At the r2SCAN level, CsZn4P3 [P4/mmm] shows an average volume per atom of 21.4 Å^3/atom. When it is measured, the volume is 21.56 Å³/atom (200 K, diffraction).

According to r2SCAN, CaBe₄CN₂ [R3̄m] has an average volume per atom of 8.2 Å^3/atom.

According to r2SCAN, Cu₂PdCl₆ (copper palladium chloride) [P3̄1m] has an average volume per atom of 19.3 Å^3/atom.

According to r2SCAN, Ra2MgUO6 [R-3m] has an average volume per atom of 16.0 Å^3/atom.